First-principles data

r2SCAN+rVV10 run on Tl2PdFBr3 (Amm2) finished: unit-cell edge length a = 4.049 angstrom, lattice parameter b = 8.914 angstrom, lattice parameter c = 10.90 angstrom
r2SCAN run on tetragonal Al9NiRu2Ti4 (#99), substitutional Mn impurity at the Ti site (site 4 of 4), 1 out of 8 finished: unit-cell edge length a = 3.936 angstrom, lattice parameter c = 15.14 angstrom, mean dopant–neighbour distance over the 12 closest atoms = 2.718 angstrom, relative change in volume per atom = -0.608 %
HSE06 run on monoclinic As2NaO7Sc (#5) finished: unit-cell edge length a = 6.963 angstrom, lattice parameter b = 8.767 angstrom, lattice parameter c = 4.834 angstrom; vs measured: a = 6.959, b = 8.712, c = 4.817 Å (single crystal, 293 K, single-crystal X-ray diffraction, on the paper's own axes)
r2SCAN run on rhombohedral AlCr3Mn2Se8 (#166), substitutional As impurity at the Se site (next to 3 Cr and 1 Mn), 1 out of 16 finished: unit-cell edge length a = 7.525 angstrom, lattice parameter c = 18.47 angstrom, mean dopant–neighbour distance over the 4 closest atoms = 2.522 angstrom, relative change in volume per atom = -0.546 %
r2SCAN+D3(BJ) run on rhombohedral CuHf2InO6 (#146) finished: unit-cell edge length a = 5.409 angstrom, lattice parameter c = 14.61 angstrom
r2SCAN run on Al8P7As (Amm2), Hg substituting for Al (site 6 of 6), 1 in 16 finished: unit-cell edge length a = 3.891 angstrom, lattice parameter b = 7.776 angstrom, lattice parameter c = 22.30 angstrom, mean dopant–neighbour distance over the 4 closest atoms = 2.543 angstrom, relative change in volume per atom = 1.185 %
r2SCAN run on Ba2Nb5O9 (P4/mmm), In substituting for Nb (5-fold site), 1 in 10 finished: unit-cell edge length a = 4.205 angstrom, lattice parameter c = 12.21 angstrom, mean dopant–neighbour distance over the 5 closest atoms = 2.183 angstrom, relative change in volume per atom = 0.953 %
r2SCAN run on Y8SiAs4S3 (R-3m) finished: unit-cell edge length a = 8.107 angstrom, lattice parameter c = 19.81 angstrom